DFT results

ZrS (zirconium monosulfide) (P4/nmm, no. 129) was studied in DFT-r2SCAN, where its atomic volume equals 18 A^3/atom. As measured, ZrS (P4/nmm) has a volume of 19.88 Å³/atom (diffraction).
InAl₃PSb₃ (R3m, no. 160) (-3% uniaxial strain parallel to [112̄0]) was studied in PET-OMAD-S+D3(BJ) (machine-learned potential), where its atomic volume equals 27 A^3/atom.
Within MACE-MPA-0+D3(BJ) (machine-learned potential), Cd₂SnGeP₄ (I4̄, no. 82) ((100) biaxial strain, ε = +3.6%) is found to have an atomic volume of 24 A^3/atom.
Within optPBE-vdW, CuAlSeS (Pm, no. 6) is found to have an atomic volume of 25 A^3/atom.
RbCsCd2As2 (P-3m1) was studied in DFT-r2SCAN, where its atomic volume equals 34 A^3/atom.
AuNi2Sn (P4/mmm) was studied in DFT (LDA), where its atomic volume equals 14 A^3/atom.
Within PET-OMAD-S (machine-learned potential), Ga2PSb (Cm) is found to have an atomic volume of 24 A^3/atom.
BaS3 (P-421m) (+0.5% biaxial strain in the (001) plane) was studied in MACE-MPA-0+D3(BJ) (machine-learned potential), where its atomic volume equals 25 A^3/atom. In the lab, unstrained BaS3 (P21212) shows a volume of 24.16 Å³/atom (diffraction).
Within BLYP, B2 NiMn (Pm3̄m, no. 221) (+1.5% uniaxial strain parallel to [001]) is found to have an atomic volume of 13 A^3/atom. In the lab, unstrained NiMn (Pm-3m) shows a volume of 13.23 Å³/atom (diffraction).
Within r2SCAN+D3(BJ)-ATM, Cs₂CdSe₂ (Ibam, no. 72) is found to have an atomic volume of 38 A^3/atom.
Within DFT-HSE06, Cs₂KBr₃ (P3̄m1, no. 164) is found to have an atomic volume of 45 A^3/atom.
SiO₂ (silica) (C222₁, no. 20) (+1.5% uniaxial strain parallel to [001]) was studied in r2SCAN+D3(BJ), where its atomic volume equals 15 A^3/atom. As measured, unstrained SiO2 (C2221) has a volume of 15.08 Å³/atom (diffraction).
LaCu₂BiO₂S₂ (P4mm, no. 99) was studied in DFT-HSE06, where its atomic volume equals 17 A^3/atom.
YScO₄ (Cm, no. 8) ((010) biaxial strain, ε = +1%) was studied in DFT-PBEsol, where its atomic volume equals 12 A^3/atom.
Within optB88-vdW, YAu₂Ge₂ (I4/mmm, no. 139) is found to have an atomic volume of 21 A^3/atom.
MgInCl₃ (Pm3̄m, no. 221) was studied in rev-vdW-DF2, where its atomic volume equals 25 A^3/atom.